{"compound": "HfZrCo2As2", "space_group": "P-4m2", "system": "using the HfZrIr2As2 cell parameters", "method": "BEEF-vdW", "remark": "without LO-TO splitting", "maximum zone-center phonon frequency (no LO-TO splitting) [cm⁻¹]": 201}
{"compound": "MoPt2", "space_group": "Immm", "system": "-3% [010] uniaxial strain, lateral dimensions fixed", "method": "GGA-PBEsol", "remark": "without LO-TO splitting", "maximum zone-center phonon frequency (no LO-TO splitting) [cm⁻¹]": 207}
{"compound": "Li2AgIrCl6", "space_group": "P-3m1", "method": "GGA-PBEsol", "remark": "without LO-TO splitting", "maximum zone-center phonon frequency (no LO-TO splitting) [cm⁻¹]": 340}
{"compound": "IrN2 (iridium pernitride)", "space_group": "P2_1/c", "system": "-1.2% uniaxial deformation along [010]", "method": "GGA-PBEsol", "remark": "without LO-TO splitting", "maximum zone-center phonon frequency (no LO-TO splitting) [cm⁻¹]": 888}
{"compound": "V2Tl", "space_group": "I4/mmm", "system": "using the Nb2Tl cell parameters", "method": "GGA-PBEsol", "remark": "without LO-TO splitting", "maximum zone-center phonon frequency (no LO-TO splitting) [cm⁻¹]": 223}
{"compound": "CuPtF6", "space_group": "R-3", "method": "r²SCAN", "remark": "without LO-TO splitting", "maximum zone-center phonon frequency (no LO-TO splitting) [cm⁻¹]": 572}
{"compound": "infinite-layer SrCuO2", "method": "PBEsol+D4", "remark": "without LO-TO splitting", "maximum zone-center phonon frequency (no LO-TO splitting) [cm⁻¹]": 529, "experiment": "SrCuO2 (Cmcm): highest zone-centre phonon = 580 cm⁻¹ (single crystal, polarized far-infrared reflectivity fit)"}
{"compound": "Pb2Ag2SeTeF2", "space_group": "P4mm", "method": "GGA-PBEsol", "remark": "without LO-TO splitting", "maximum zone-center phonon frequency (no LO-TO splitting) [cm⁻¹]": 236}
{"compound": "V2Ir3Mg", "space_group": "P4/mmm", "method": "GGA-PBEsol", "remark": "without LO-TO splitting", "maximum zone-center phonon frequency (no LO-TO splitting) [cm⁻¹]": 311}
{"compound": "HfCuAl2", "space_group": "P4/mmm", "method": "PET-OMat-S (machine-learned potential)", "remark": "without LO-TO splitting", "maximum zone-center phonon frequency (no LO-TO splitting) [cm⁻¹]": 331}
{"compound": "diamond (carbon)", "system": "applied [001]–[110] shear of +1.12%", "method": "r2SCAN+D3(BJ)-ATM", "remark": "without LO-TO splitting", "maximum zone-center phonon frequency (no LO-TO splitting) [cm⁻¹]": 1343, "experiment": "unstrained C (diamond, Fd-3m): highest zone-centre phonon = 1332 cm⁻¹ (single crystal, T2g, Raman)"}
{"compound": "TaAs2", "space_group": "P6422", "method": "HSE", "remark": "without LO-TO splitting", "maximum zone-center phonon frequency (no LO-TO splitting) [cm⁻¹]": 221, "experiment": "TaAs2 (C2/m): highest zone-centre phonon = 286 cm⁻¹ (by Raman scattering, on a single crystal)"}